[MACE-MPA-0 (machine-learned potential)] ScInN2 (R-3m), -4.5% uniaxial strain along [0001]: lowest zone-centre optic mode frequency (negative when imaginary) = 113.5 cm⁻¹
[GW (G0W0 from PBE)] cubic perovskite CsCdF3: theoretical Eg = 6.01 eV
[LDA] Ga2Al2N3P (Pmm2): lowest zone-centre optic mode frequency (negative when imaginary) = 114.7 cm⁻¹
[r²SCAN] La3FeSnO8 (Cmcm, orthorhombic): max. atomic spin moment ms = 3.970 Bohr magnetons
[GGA-PBE] LiMg2Pt (Fm-3m, cubic): elastic stiffness constant C44 = 54.80 GPa, isotropic Poisson ratio (VRH) = 0.291, aggregate compressional wave velocity VP = 4.332 km s⁻¹, transverse sound velocity vt of the polycrystalline aggregate = 2.351 km s⁻¹, Debye temperature from elastic constants = 306.4 K
[GLLB-SC] M'-YTaO4 (P2/c, monoclinic), +1.6% biaxial strain parallel to (001), zero out-of-plane strain: theoretical lowest direct band-gap energy E_dir = 7.020 eV; vs experimental value: unstrained YTaO4 (C2/c): band gap 5.0 eV (transmittance)
[PET-MAD-S 1.6 (machine-learned potential)] YGa2AlN4 (Cm, monoclinic): formation energy = -1.02 eV per atom
[MACE-MPA-0 (machine-learned potential)] CdHg3Se2Te2 (Pm, monoclinic), (001) plane strained biaxially by -3.6%: volume per atom = 32.3 A^3/atom
[GGA-PBEsol] Mg2LuB6 (Cmmm): density ρ = 5.331 g/cm3, average nearest-neighbor distance ⟨dNN⟩ = 2.023 Å, lattice parameter a = 3.126 Å, lattice parameter b = 16.07 Å, unit cell dimension c = 3.576 Å, average Lu-site bond length (12 nearest neighbors) = 2.549 Å
[HSE06@PBE] GaBNP (P-6m2, hexagonal): theoretical Eg = 1.34 eV
[HSE06@PBE] GeSi3 (C2/m), +1.5% uniaxial strain along [100]: theoretical lowest direct band-gap energy E_dir = 1.378 eV
[r²SCAN] GeSi7 (R3, rhombohedral), (0001) plane strained biaxially by +1.6%: volume per atom = 19.1 A^3/atom
[GGA-PBE] zinc-blende CdTe (F-43m), +1.6% uniaxial strain along [001]: E(ε) − E(0) = 0.641 meV atom⁻¹, uniaxial stress σ (positive in tension) = 0.391 GPa
[GGA-PBEsol] RuCuAl12 (Amm2), at 10 GPa: average DOS within approximately ±0.4 eV of the Fermi level = 0.389 states/eV per atom
[LDA] LaYSc2O6 (I-42m, tetragonal): theoretical Eg = 3.23 eV
[HSE] La3AgSiS7 (P6_3, hexagonal), (0001) plane strained biaxially by -1%: theoretical Eg = 2.97 eV